First-principles data

formula & space group & case & method & result & measured \\
\hline
B3 Ga3 N5 Sb1 & P3m1 & - & r²SCAN+rVV10 & density 5.658 g/cm³; mean distance to the nearest neighbour 1.744 Å; lattice constant a 2.864 Å; lattice constant c 17.91 Å; mean distance from the Sb site to its first shell of neighbours 2.651 Å & - \\
w-BN & - & - & LDA & density 3.565 g/cm³; mean distance to the nearest neighbour 1.551 Å; lattice constant a 2.527 Å; lattice constant c 4.181 Å; mean distance from the B site to its 4 nearest neighbours 1.554 Å & density = 3.48 g/cm³ (wurtzite, 300 K), a = 2.55, c = 4.215 Å (wurtzite (B4), X-ray powder diffraction) \\
ordered GaP$_{0.8}$As$_{0.2}$ & Imm2 & - & GGA-PBE & density 4.251 g/cm³; mean distance to the nearest neighbour 2.391 Å; lattice constant a 3.928 Å; lattice constant b 19.63 Å; lattice constant c 5.547 Å; mean distance from the Ga site to its 4 nearest neighbours 2.404 Å & - \\
Ag2 H2 O1 Te1 & Pm & - & GGA-PBEsol & density 5.963 g/cm³; mean distance to the nearest neighbour 1.618 Å; lattice constant a 4.382 Å; lattice constant b 4.606 Å; lattice constant c 5.152 Å; β of the conventional cell 104.6 ° & - \\
K$_{3}$RbNa$_{4}$S$_{4}$ (potassium rubidium sodium sulfide) & P$\bar{4}$3m & - & GGA-PBEsol & density 2.023 g/cm³; mean distance to the nearest neighbour 3.025 Å; lattice constant a 7.029 Å; mean distance from the S site to its 8 nearest neighbours 3.044 Å & - \\
Ga1 S1 Se1 Tl1 & P3m1 & - & PBE+D3(BJ) & density 6.253 g/cm³; mean distance to the nearest neighbour 2.541 Å; lattice constant a 3.858 Å; lattice constant c 15.87 Å; mean distance from the Tl site to its 4 nearest neighbours 2.634 Å & - \\
ordered In$_{0.75}$Ga$_{0.25}$N & P6$_{3}$mc & - & GGA-PBEsol & density 6.796 g/cm³; mean distance to the nearest neighbour 2.023 Å; lattice constant a 6.892 Å; lattice constant c 5.586 Å; shortest distance from Ga to another atom 1.941 Å & - \\
C1 N1 Nb1 Ta1 & Pmn2$_{1}$ & - & GGA-PBE & density 11.07 g/cm³; mean distance to the nearest neighbour 2.247 Å & - \\
rutile SnO$_{2}$ & P4$_{2}$/mnm & - & LDA & density 7.032 g/cm³; mean distance to the nearest neighbour 2.045 Å; lattice constant a 4.724 Å; lattice constant c 3.190 Å; mean distance from the Sn site to its 4 nearest neighbours 2.050 Å & density = 6.95 g/cm³ (cassiterite, single crystal), a = 4.737, c = 3.201 Å (diffraction) \\
C2 Ge1 Pb3 & Imm2 & - & GGA-PBEsol & density 8.995 g/cm³; mean distance to the nearest neighbour 2.369 Å; lattice constant a 3.860 Å; lattice constant b 11.96 Å; lattice constant c 5.747 Å; mean distance from the Pb site to its first shell of neighbours 2.321 Å & - \\
ordered Ta$_{0.5}$Nb$_{0.5}$Sb & P1 & P1 ordered phase, 69% dissimilar pairs & GGA-PBEsol & density 10.38 g/cm³; mean distance to the nearest neighbour 2.771 Å; lattice constant a 6.597 Å; lattice constant b 7.376 Å; lattice constant c 8.275 Å & - \\
moissanite-6H (SiC) & - & pressure 12 GPa, P63mc form 2 before optimization & GGA-PBEsol & density 3.385 g/cm³; mean distance to the nearest neighbour 1.854 Å; shortest distance from Si to another atom 1.853 Å & SiC (α (6H), P63mc) at ambient pressure: density = 3.2 g/cm³ \\
TiO2 & Fd-3m & - & r²SCAN & density 1.816 g/cm³; mean distance to the nearest neighbour 1.810 Å; lattice constant a 8.360 Å; mean distance from the Ti site to its 4 nearest neighbours 1.810 Å & TiO2 (rutile, P42/mnm): density = 4.23 g/cm³ (natural mineral) \\
ZrCrN2 & P-6m2 & - & GGA-PBEsol & density 7.169 g/cm³; mean distance to the nearest neighbour 2.107 Å; lattice constant a 2.870 Å; lattice constant c 5.558 Å; mean distance from the Cr site to its 6 nearest neighbours 2.047 Å & - \\
C3 Ge1 Sn4 & P3m1 & - & rev-vdW-DF2 & density 6.369 g/cm³; mean distance to the nearest neighbour 2.258 Å; lattice constant a 3.724 Å; lattice constant c 12.67 Å; mean distance from the Sn site to its first shell of neighbours 2.244 Å & - \\
Ba$_{2}$ScNbO$_{6}$ (barium scandium niobium oxide) & P4/mmm & P4/mmm ordered phase, 67% dissimilar pairs & GGA-PBEsol & density 6.106 g/cm³; mean distance to the nearest neighbour 2.179 Å & - \\
Ca$_{2}$AuAs (calcium gold arsenide) & Fm$\bar{3}$m & -1.5% (110) biaxial strain & GGA-PBEsol & density 6.525 g/cm³; mean distance to the nearest neighbour 3.049 Å; shortest distance from Au to its first shell of neighbours 3.052 Å; longest distance from Au to its first shell of neighbours 3.101 Å; strain normal to the (110) plane 1.049 % & - \\
WAsO5 & Pnma & - & GGA-PBEsol & density 5.266 g/cm³; mean distance to the nearest neighbour 1.754 Å; lattice constant a 11.40 Å; lattice constant b 5.567 Å; lattice constant c 6.735 Å; mean distance from the As site to its 4 nearest neighbours 1.711 Å & - \\
Cd1 Cu4 Mg1 S8 Sn2 & P$\bar{4}$2m & - & GGA-PBEsol & density 4.485 g/cm³; mean distance to the nearest neighbour 2.327 Å; lattice constant a 5.512 Å; lattice constant c 10.78 Å; mean distance from the Mg site to its 4 nearest neighbours 2.457 Å & - \\
InZnH$_{3}$ (indium zinc hydride) & Pm$\bar{3}$m & - & GGA-PBE & density 5.264 g/cm³; mean distance to the nearest neighbour 2.093 Å; lattice constant a 3.866 Å; mean distance from the In site to its 12 nearest neighbours 2.734 Å & - \\
B2 ZrZn & - & - & GGA-PBEsol & density 7.269 g/cm³; mean distance to the nearest neighbour 2.854 Å; lattice constant a 3.295 Å; mean distance from the Zr site to its 8 nearest neighbours 2.854 Å & a = 3.336 Å (CsCl type) \\
BaPdO2 & P4/mmm & - & GGA-PBE & density 6.945 g/cm³; mean distance to the nearest neighbour 2.263 Å; lattice constant a 4.152 Å; lattice constant c 3.824 Å; mean distance from the Ba site to its 4 nearest neighbours 2.822 Å & - \\
cubic SrZrO3 & Pm-3m & - & GGA-PBEsol & density 5.370 g/cm³; mean distance to the nearest neighbour 2.233 Å; lattice constant a 4.124 Å; mean distance from the Sr site to its 12 nearest neighbours 2.916 Å & density = 5.48 g/cm³ (cubic perovskite, pycnometry), a = 4.154 Å (cubic perovskite, high-temperature phase, stable above 1360 K) \\
TiSi & Fm-3m & - & GGA-PBEsol & density 3.944 g/cm³; mean distance to the nearest neighbour 2.519 Å; lattice constant a 5.039 Å; mean distance from the Si site to its 6 nearest neighbours 2.519 Å & TiSi (yeite, FeB type, Pnma): density = 4.24 g/cm³ (single crystal, calculated from EBSD cell and empirical formula) \\